Crystal  Symmetry  Case  Functional  Remark  Result  lab value
thortveitite-type scandium pyrogermanate  -  +1.5% biaxial strain in the (100) plane  DD-RSH-CAM  -  calculated lowest direct bandgap 8.060 eV  -
CaBi2ZrO6  R-3  -  DFT-PBEsol  -  lowest optical phonon frequency at Γ (imaginary shown as negative) 84.16 cm⁻¹  -
Sn2Ge2Se3Te  Pm  +4.5% uniaxial strain along [010], other dimensions held  r²SCAN+rVV10  -  calculated electronic band gap 0.84 eV  -
TiAs2O6F2  P-3m1  -  HSE06+D3  -  calculated electronic band gap 4.28 eV  -
BaCu4As2  Cmmm  at 5 GPa  optB86b-vdW  -  electronic DOS in a window of about ±0.2 eV centered on the Fermi energy 0.377 states/eV per atom  -
NaCl-type aluminum antimonide  -  -  rev-vdW-DF2  -  volume per atom 23.8 Å^3/atom  AlSb (F-43m): volume 28.86 Å³/atom (diffraction)
IrRhAgGa  F-43m  -  hybrid DFT (HSE06)  -  formation energy -0.08 eV atom⁻¹  -
CdHgZn4S6  P3m1  -  DFT-PBEsol  -  calculated electronic band gap 0.75 eV  -
NaZnSeH  R-3m  -  rev-vdW-DF2  -  calculated lowest direct bandgap 1.968 eV  -
Hf4TaW3Si4  I-42m  -  DFT-PBEsol  -  formation energy -0.60 eV atom⁻¹  -
LiScSn2O6  R3  +2.4% uniaxial strain along [0001]  HSE06+BSE  -  n_BSE(589 nm) 2.059  -
SrAu2Ga  R-3m  -  vdW-DF2  doubtful: it relaxed to a cell whose proportions differ from the given one's by over 8%  formation energy -0.70 eV atom⁻¹  -